Q: What does DFT-PBEsol give for In2BP3 (P3m1)?
A: The volume is 20.6 Å³ per atom.

Task: estimate the SevenNet-l3i5 (machine-learned potential) result for Ba2ScTaO6 (P4/mmm) (+1.5% uniaxial strain along [100]).
Answer: volume 14.6 Å³ per atom

Q: What does DFT (LDA) give for HfPtTe4 (No. 10)?
A: The volume is 26.7 Å³ per atom.

Q: What does PET-OMAD-S (machine-learned potential) give for GaAl2As3 (No. 156) (-1% isotropic strain within the (11-20) plane)?
A: The volume is 22.5 Å³ per atom.

Task: estimate the TPSS result for wurtzite AlSb.
Answer: volume 29.9 Å³ per atom
When AlSb (F-43m) is measured, the volume is 28.86 Å³/atom (diffraction).

Q: What does DFT-PBEsol give for NbRu3Al2 (Cmmm) (+3.6% uniaxial strain along [001])?
A: The volume is 14.2 Å³ per atom.

Q: What does optB86b-vdW give for InGaAl2N4 (No. 111) (at p = 7.5 GPa)?
A: The volume is 11.5 Å³ per atom.

Q: What does DFT-r2SCAN give for Pb3Zr2SnO9 (P4/mmm) (at 3 GPa)?
A: The volume is 13.9 Å³ per atom.

Q: What does PET-OMat-S (machine-learned potential) give for Li2HfMoO6 (No. 146) (-1.6% isotropic strain within the (0001) plane)?
A: The volume is 11.2 Å³ per atom.

Q: What does rev-vdW-DF2 give for Hg6SSe2Te3 (No. 156)?
A: The volume is 33.1 Å³ per atom.

Task: estimate the rigid-ion Morse (force field) result for Ba2SrTi3O9 (Amm2) (remark: doubtful).
Answer: volume 12.6 Å³ per atom

Q: What does rev-vdW-DF2 give for ReNCl4 (No. 79) (+2.4% uniaxial deformation along [001])?
A: The volume is 22.7 Å³ per atom.

Task: estimate the DFT (LDA) result for TiSi3O8 (R3m) (at 1.5 GPa).
Answer: volume 18.1 Å³ per atom

Q: What does MACE-MPA-0 (machine-learned potential) give for AuAgPb3 (No. 5)?
A: The volume is 26.8 Å³ per atom.

Q: What does DFT-PBEsol give for hexagonal Co2Ge (at p = 4.5 GPa)?
A: The volume is 11.0 Å³ per atom.

Q: What does rev-vdW-DF2 give for AlN (No. 187)?
A: The volume is 11.9 Å³ per atom.
When AlN (P63mc) is measured, the volume is 10.43 Å³/atom (diffraction).

Q: What does PET-OMAD-S (machine-learned potential) give for Mo2Co (No. 225) (at p = 4 GPa)?
A: The volume is 15.0 Å³ per atom.

Task: estimate the DFT-PBE result for ZrWO5 (No. 31).
Answer: volume 14.7 Å³ per atom

Q: What does DFT (LDA) give for GaAl2N3 (P3m1) (P3m1 order with 17% unlike pairs)?
A: The volume is 10.5 Å³ per atom.

Task: estimate the DFT (LDA) result for Al3P2As (No. 156) (-0.75% uniaxial deformation along [0001]).
Answer: volume 20.7 Å³ per atom

Q: What does DFT-PBEsol give for IrWO5 (Amm2)?
A: The volume is 12.9 Å³ per atom.

Task: estimate the DFT-PBE result for Pt2Ni2GeSi3 (No. 6) (+1% isotropic strain within the (100) plane).
Answer: volume 14.3 Å³ per atom

Task: estimate the DFT-r2SCAN result for hcp Sc (P63/mmc).
Answer: volume 25.0 Å³ per atom
Measurements on it find a volume of 24.97 Å³/atom (diffraction).

Task: estimate the DFT-PBE result for tetragonal CaTiO3 (No. 140) (-1.2% isotropic strain within the (001) plane).
Answer: volume 11.3 Å³ per atom
When unstrained CaTiO3 (I4/mcm) is measured, the volume is 11.76 Å³/atom (298 K, diffraction).